Computed values

Within DFT-r2SCAN, CaN3NbSr2 [Cmcm, orthorhombic] is found to have a cell volume per atom of 19.1 Å3/atom.
CrF6K2 [I4/mmm, tetragonal] was studied in r2SCAN+rVV10 (remark: the magnetic order is undecided), where its total magnetic moment per atom equals 0.00 μB/atom.
Within DFT-HSE06, scheelite-type BiNaO8W2 [I-4, tetragonal] is found to have a calculated minimum direct energy gap of 4.74 eV. In experiments on BiNaO8W2 (alloy, I41/a), the band gap is 3.5 eV (300 K, optical transmission).
Within r2SCAN+rVV10, Br6HfLi2 [P-31m, trigonal] is found to have a cell volume per atom of 26.5 Å3/atom.
Within DFT-r2SCAN, AsNiP [P213, cubic] is found to have a volumetric mass density of 6.24 g/cc, a formation energy with respect to competing phases of 32 meV/atom, an atomization energy per atom of 3.96 eV atom⁻¹ and a DOS at the Fermi level of 0.14 per eV per atom.
rutile O2Pd was studied in DFT-r2SCAN, where its cell volume per atom equals 10.7 Å3/atom.
Within DFT-PBE, Pd2Se3Tl [P-3m1, trigonal] is found to have a volumetric mass density of 7.34 g/cc, a formation energy with respect to competing phases of -58 meV/atom and an atomization energy per atom of 3.28 eV atom⁻¹.
Within DFT-HSE06, CaNO2Ta [P1, triclinic] is found to have a total magnetic moment per atom of 0.00 μB/atom.
Ra4Pa2O9 [P21/c] (no spin) was studied in DFT-r2SCAN, where its formation enthalpy equals -3.38 eV atom⁻¹.
Rb2PbF6 [Cmcm] was studied in DFT-HSE06, where its calculated bandgap equals 4.49 eV.
Within DFT-HSE06, GaSbTeZn [Pmm2, orthorhombic] is found to have a calculated bandgap of 1.26 eV.
Within r2SCAN+rVV10, SbSiTe3 [R-3, rhombohedral] is found to have a volumetric mass density of 5.43 g/cc, a formation energy with respect to competing phases of -38 meV/atom and an atomization energy per atom of 3.14 eV atom⁻¹.
Within DFT-PBE, LiTe2Ti [P-3m1, trigonal] is found to have a volumetric mass density of 5.44 g/cc, a formation energy with respect to competing phases of 22 meV/atom, an atomization energy per atom of 3.76 eV atom⁻¹ and a DOS at the Fermi level of 0.38 per eV per atom.
Within DFT-r2SCAN, AsKMn4S3 [I4mm, tetragonal] is found to have a formation enthalpy of -0.94 eV atom⁻¹.
HgHo3 [Pnma, orthorhombic] was studied in DFT-r2SCAN, where its cell volume per atom equals 28.9 Å3/atom.
Within DFT-PBE, O5Pb3Te [Cmc21, orthorhombic] is found to have a volumetric mass density of 7.19 g/cc and an atomization energy per atom of 4.09 eV atom⁻¹. Experiment gives O5Pb3Te (cubic) a density of 6.48 g/cm³ (powder).